Simulation summary

With r2SCAN, we obtain for KHF2 (space group P63/mmc) (on the lattice of TlHF2) a bulk modulus of 11 GPa. In the lab, unstrained KHF2 (I4/mcm) shows a bulk modulus of 25.1 GPa (powder). With r2SCAN, we obtain for BaMgNi5P2 (space group P4/mmm) (+0.5% uniaxial strain along [110]) an average lateral strain of -0.229 %. With HSE06, we obtain for Mn2Ir4InAl (space group P4/mmm) a theoretical E_gap of 0.0 eV. With GW (G0W0 from HSE06), we obtain for La3Ag3Sb4 (space group I-43d) a theoretical minimum vertical band gap of 1.036 eV.